Simulation summary

With LDA, we obtain for diamond-cubic germanium (Fd-3m) a calculated smallest direct gap of 0.305 eV.

Calculations on In4GaAlN6 (P3m1) with PBE0 yield a calculated smallest direct gap of 1.790 eV.

With PBEsol, we obtain for La2YAl3O9 (Cmmm) (+1.6% biaxial strain in the (001) plane) a calculated smallest direct gap of 3.218 eV.

Experiment gives CdAl2S4 (I-4) a band gap of 4.2 eV (tetragonal, approximate). With HSE06@PBE, we obtain for defect chalcopyrite CdAl2S4 (I-4) a calculated smallest direct gap of 4.019 eV.

As measured, CdS (P63mc) has a band gap of 2.42 eV (bulk). Calculations on wurtzite cadmium monosulfide with HSE06@PBE yield a calculated smallest direct gap of 2.126 eV.

With r2SCAN, we obtain for CaZnO2 (P3m1) a calculated smallest direct gap of 2.123 eV.

Calculations on Te2MoO9 (P-3m1) (at 5 GPa) with HSE06@PBE yield a calculated smallest direct gap of 2.402 eV.

In the lab, Mg0.5Zn0.5O (alloy, P63mc) shows a band gap of 4.5 eV (film). Calculations on ordered Mg0.5Zn0.5O (R-3m) (-1% uniaxial strain along [0001]) with AM05 yield a calculated smallest direct gap of 2.909 eV.

With PBE0@PBE, we obtain for YLuAl2O6 (I-42m) a calculated smallest direct gap of 6.402 eV.

Experimentally, PbSe (rocksalt, Fm-3m) has a smallest direct gap of 0.29 eV (300 K). With r²SCAN+rVV10, we obtain for PbSe (lead monoselenide) (Cmcm) a calculated smallest direct gap of 1.187 eV.

With GW (G0W0@PBE), we obtain for Na2CuClBr2 (P3m1) a calculated smallest direct gap of 3.044 eV.

Calculations on Pb3HgSe4 (R-3m) with PBE yield a calculated smallest direct gap of 0.500 eV.

With revPBE, we obtain for Zn5S2Se2Te (R3m) a calculated smallest direct gap of 0.529 eV.

Calculations on ordered Hf0.5Zr0.5O2 (Pmmn) (-2% biaxial strain in the (001) plane) with HSE06@PBE yield a calculated smallest direct gap of 6.442 eV.

In the lab, GeSe2 (P21/c) shows a band gap of 2.5 eV (crystalline). With PBE, we obtain for cristobalite-like germanium(IV) selenide (I-42d) a calculated smallest direct gap of 1.682 eV.

With PBE, we obtain for ZrTi3O8 (C222) a calculated smallest direct gap of 2.263 eV.

Calculations on ordered GaSe0.5S0.5 (P6_3mc) (+0.75% biaxial strain in the (0001) plane) with HSE06@PBE yield a calculated smallest direct gap of 1.806 eV.

As measured, HfO2 (phase not stated) at ambient pressure has a smallest direct gap of 5.9 eV. Calculations on HfO2 (hafnium(IV) oxide) (P4_2/nmc) (at 8 GPa) with BLYP yield a calculated smallest direct gap of 4.623 eV.

In the lab, unstrained BeO (P63mc) shows a band gap of 10.6 eV. Calculations on α-beryllium monoxide (+1% uniaxial strain along [11-20]) with HSE06@PBE yield a calculated smallest direct gap of 9.423 eV.

With HSE06, we obtain for ordered InP0.5As0.5 (R3m) a calculated smallest direct gap of 0.576 eV.

With PBEsol, we obtain for Pb2ZrSnO6 (R3m) a calculated smallest direct gap of 2.910 eV.

Calculations on TiGeO4 (Cmmm) with PW91 yield a calculated smallest direct gap of 1.286 eV.

With mBJ, we obtain for MgLaYO4 (I4mm) a calculated smallest direct gap of 4.228 eV.

Calculations on tetragonal lead(II) titanate with HSE06 yield a calculated smallest direct gap of 3.522 eV.

With LAK, we obtain for HfZrSnO6 (P3m1) a calculated smallest direct gap of 3.763 eV.

Calculations on Hf3SnO8 (C2/m) with AM05 yield a calculated smallest direct gap of 2.751 eV.

Calculations on Ga6As3PSb2 (P1) with HSE06@PBE yield a calculated smallest direct gap of 0.949 eV.

With GLLB-SC, we obtain for TiSnS2Se2 (P3m1) a calculated smallest direct gap of 0.789 eV.

Calculations on ordered Sn0.2Ge0.8Se0.2Te0.8 (Cm) with rVV10 (remark: doubtful: it relaxed to a cell whose proportions differ from the given one's by over 8%) yield a calculated smallest direct gap of 0.738 eV.

With PBE0@PBE, we obtain for SnSi2O6 (C222) a calculated smallest direct gap of 5.758 eV.

With GW (G0W0@PBE), we obtain for ZnSiN2 (zinc silicon nitride) (R3m) (+1.6% biaxial strain in the (0001) plane) a calculated smallest direct gap of 1.749 eV.

Calculations on ordered Hf0.25Zr0.5Ti0.25O2 (I-42m) (+3% uniaxial strain along [100]) with PBE yield a calculated smallest direct gap of 3.502 eV.